First-principles data

alpha-lanthanum sulfide / r2SCAN+rVV10 / ΔH_f: -2.5 eV/atom; vs expt.: formation enthalpy = -1184 kJ/mol
scheelite-type scandium vanadate / r2SCAN+U / ΔH_f: -3.0 eV/atom
trigonal Mo5TaHTe6I2 [P31] / r²SCAN / ΔH_f: -0.3 eV/atom
triclinic Al4LaC3N [P-1] / r²SCAN / ΔH_f: -0.6 eV/atom
Sm18Si4As17 [R-3m] / r²SCAN / ΔH_f: -1.6 eV/atom
tetragonal TlW4V2Ti [I4/mmm] / r²SCAN / ΔH_f: 0.0 eV/atom
monoclinic Zr2AuAg3Ca2O8 [P2] / r²SCAN / ΔH_f: -2.3 eV/atom
triclinic Ba24HgHf5O36 [P1] / r2SCAN0 / ΔH_f: -2.9 eV/atom